Calculated properties

1. tetragonal zirconium silicon sulfide in P4/nmm, tetragonal: hybrid DFT (HSE06) stiffness matrix element C33 238 GPa, stiffness matrix element C44 95.1 GPa, stiffness matrix element C66 135 GPa
2. cubic cerium hexaboride in Pm$\bar{3}$m, cubic: vdW-DF3-opt2 formation energy from the elements -0.52 eV atom⁻¹ [measured: formation enthalpy = -351.46 kJ/mol (298 K)]
3. BaCuSF in P4/nmm, on the r2SCAN structure: B3LYP calculated electronic band gap 3.18 eV [measured: band gap = 3.2 eV (298 K, bulk sample, undoped)]
4. tetragonal thallium gallium telluride in I4/mcm, tetragonal: rev-vdW-DF2 lattice constant a 8.469 Å, unit-cell edge length c 6.889 Å [measured: a = 8.43, c = 6.858 Å (TlSe type, 298 K, X-ray powder diffraction)]
5. Cs2HgSn3S8 in P212121: HSEsol calculated electronic band gap 2.76 eV [measured: band gap = 2.72 eV (orthorhombic)]
6. CuP2 in P21/c: r2SCAN-L cell volume per atom 16.2 Å3/atom [measured: volume = 16.14 Å³/atom (diffraction)]
7. CdEr$_2$S$_4$ spinel: AM05 cell volume per atom 24.3 Å3/atom [measured: volume = 24.42 Å³/atom (diffraction)]
8. rhombohedral perovskite cesium germanium bromide, at the r2SCAN+rVV10 geometry: QSGW with the vertex calculated electronic band gap 2.41 eV
9. CaC2-type lutetium dicarbide: r2SCAN+D3 formation energy from the elements -0.32 eV atom⁻¹ [measured: formation enthalpy = -117 kJ/mol (298 K)]
10. corundum-type V2O3 in R-3c: r2SCAN0 lattice constant a 5.021 Å, unit-cell edge length c 13.764 Å [measured: a = 4.99, c = 13.98 Å (karelianite)]
11. tetragonal Cd$_{12}$Ge$_{17}$B$_8$O$_{58}$ in P$\bar{4}$, tetragonal: DFT (PBE) lattice constant a 15.159 Å, unit-cell edge length c 4.776 Å [measured: a = 14.928, c = 4.697 Å (293 K, diffraction)]
12. zinc-blende AlP in F-43m: r2SCAN+rVV10 polycrystalline shear modulus G 51.1 GPa, orientation-averaged Young's modulus 129 GPa, ν$_{iso}$ 0.265, stiffness matrix element C11 138 GPa, stiffness matrix element C12 68.8 GPa, stiffness matrix element C13 68.8 GPa
13. cubic ceria: vdW-DF3-opt2 polycrystalline shear modulus G 77.2 GPa, orientation-averaged Young's modulus 203 GPa, ν$_{iso}$ 0.315, stiffness matrix element C11 342 GPa, stiffness matrix element C12 104 GPa, stiffness matrix element C13 104 GPa [measured: shear modulus = 82.7 GPa (cubic fluorite, ceramic, ultrasonic shear sound speed and XRD density), Young's modulus = 249 GPa (fluorite, polycrystal, 298 K), Poisson's ratio = 0.311 (cubic), C11 = 403 GPa (fluorite, single crystal, 298 K), C12 = 105 GPa (Brillouin scattering)]
14. hexagonal Co$_3$LuB$_2$ in P6/mmm, hexagonal: r2SCAN+rVV10 formation energy from the elements -0.46 eV atom⁻¹
15. L12 Pd$_3$Lu: PET-MAD (a learned potential that was trained on r2SCAN), at its own relaxed structure and not DFT's cell volume per atom 16.6 Å3/atom [measured: volume = 16.35 Å³/atom (diffraction)]
16. alpha-GeSe in Pnma: r2SCAN+D3 (remark: D3 may have made this false) lattice constant a 11.006 Å, b-axis lattice constant 3.790 Å, unit-cell edge length c 4.591 Å [measured: a = 10.818, b = 3.833, c = 4.388 Å (powder XRD, on the paper's own axes)]
17. tetragonal lithium lutetium fluoride in I4$_1$/a, tetragonal: HSE06+D3 calculated lowest direct bandgap 10.17 eV [measured: band gap = 10.4 eV (scheelite, single crystal)]
18. orthorhombic gadolinium aluminate, at the r2SCAN+rVV10 geometry: hybrid DFT (HSE06) (remark: on the structure from r²SCAN+rVV10) electronic dielectric constant 3.93
19. B2 AlSc: AM05 formation energy from the elements -0.46 eV atom⁻¹
20. tetragonal pentatantalum trisilicide: rVV10 formation energy from the elements -0.53 eV atom⁻¹ [measured: formation enthalpy = -335 kJ/mol (298 K)]
21. hausmannite (manganese(II,III) oxide): r2SCAN+D4 Mn spin moment 3.91 Bohr magnetons [measured: ordered moment = 3.64 μB (hausmannite, for Mn, 4.7 K, octahedral B site)]
22. antifluorite Mg2Ge in Fm-3m: optB88-vdW longitudinal elastic wave velocity 5.98 km/s, transverse speed of sound 3.79 km/s, Debye temperature T$_D$ 445 K [measured: Debye temperature = 492 K (single crystal, from elastic constants)]
23. cubic strontium nitrate in Pa$\bar{3}$, cubic: AM05 bulk modulus B$_0$ 29 GPa [measured: bulk modulus = 33.7 GPa (at 293 K)]
24. chrysoberyl (beryllium aluminate): MS2 bulk modulus B$_0$ 234 GPa [measured: bulk modulus = 240 GPa (chrysoberyl, single crystal, 298 K, adiabatic)]